Computed values

| Formula | Symmetry | Theory | Volume per atom [Å³ per atom] | experimental value |
|---|---|---|---|---|
| SrY2O4 | Pnma | r²SCAN | 14.6 | volume 14.58 Å³/atom (diffraction) |
| Th3RuBe2Al3 | No. 189 | r²SCAN | 20.1 | - |
| InSnF5 | No. 75 | r2SCAN+rVV10 | 17.4 | - |
| Li2Ti2O5 | Ccc2 | r²SCAN | 13.8 | - |
| Al2Te5 | No. 12 | optB86b-vdW | 32.0 | - |
| Tl3In3TeS2 | No. 157 | r2SCAN+rVV10 | 28.7 | - |
| TlTe2 | No. 139 | r²SCAN | 37.3 | - |
| Cu2CrSnS4 | No. 121 | r2SCAN+rVV10 | 19.9 | - |
| Y5AlGe2 | No. 40 | r²SCAN | 26.1 | - |
| GaPN2 | Cc | HSE06 | 12.5 | - |
| BaSrTi2O6 | R3m | r2SCAN+rVV10 | 12.3 | - |
| SrPtP | No. 187 | optB86b-vdW | 21.8 | - |
| LuCCl | No. 12 | r²SCAN | 19.2 | - |
| SrTaN2 | No. 11 | r²SCAN | 15.4 | - |
| IrBe3 | No. 139 | r²SCAN | 9.7 | - |
| TiSiS4 | No. 82 | r2SCAN+D4 | 23.5 | - |
| tetragonal magnesium hydride | - | r²SCAN | 10.0 | volume 10.27 Å³/atom (diffraction) |
| Li2AgSb | No. 216 | r2SCAN+rVV10 | 17.8 | volume 17.83 Å³/atom (diffraction) |
| TlSbF6 (thallium hexafluoroantimonate) | No. 148 | r2SCAN+rVV10 | 15.3 | - |
| LiCu2NbS4 | No. 111 | r²SCAN | 22.7 | - |
| LuPd2 | I4/mmm | r²SCAN | 18.1 | - |
| PdAl | No. 198 | r2SCAN+rVV10 | 14.3 | - |
| RbScO2 | No. 194 | r2SCAN+rVV10 | 14.4 | volume 14.63 Å³/atom (diffraction) |
| MgZn | No. 221 | r²SCAN | 17.4 | - |